Simulation summary

DFT-PBEsol run on Mg2Li2CS (P4mm) (remark: without LO-TO splitting) finished: highest Γ-point phonon frequency = 513 cm^-1
DFT-PBEsol run on Si7C (P-43m) finished: Voigt-Reuss-Hill Poisson ratio ν_VRH = 0.238, hardness (Vickers, empirical estimate) = 10.58 GPa, longitudinal wave velocity of the polycrystalline aggregate = 8.991 km/s, polycrystalline shear wave velocity = 5.274 km/s, Θ_D (elastic) = 674.5 K
DFT-PBEsol run on Zn3Cd3MgSe7 (R3m), +4.5% biaxial strain in the (0001) plane finished: strain energy = 27.63 meV per atom, average in-plane stress (tensile positive) = 3.829 GPa, orientationally averaged effective hole mass (harmonic average) = 0.655 m₀
HSE06@PBE run on ZnCd2Te3 (P3m1), -3.6% biaxial strain in the (0001) plane, other dimensions held finished: computed band-gap energy = 1.42 eV
PET-OMAD-S (machine-learned potential) run on MoVTiN3 (P3m1), at 3 GPa finished: V/N = 9.1 A^3/atom
DFT-HSE06 run on Cs2HfCl6 (Fm-3m), +3% biaxial strain in the (110) plane finished: computed min. direct gap = 5.195 eV [expt.: unstrained Cs2HfCl6 (Fm-3m): optical gap = 5.6 eV (powder, photoluminescence excitation maximum of the intrinsic 375 nm emission)]
DFT-PBEsol run on AlNiLi2O4 (C2/m), +1.5% biaxial strain in the (001) plane, other dimensions held finished: DOS within ~0.2 eV of E_F = 0.224 states/eV per atom, spin polarisation of the electronic states near the Fermi level = 99.81 %, largest atomic spin magnetic moment = 0.737 μ_B, strain energy = 3.255 meV per atom, average in-plane stress (tensile positive) = 4.541 GPa
DFT-PBEsol run on Al4PN3 (P-43m) (remark: doubtful) finished: hardness (Vickers, empirical estimate) = 11.98 GPa, longitudinal wave velocity of the polycrystalline aggregate = 9.375 km/s, polycrystalline shear wave velocity = 5.162 km/s, Θ_D (elastic) = 735.8 K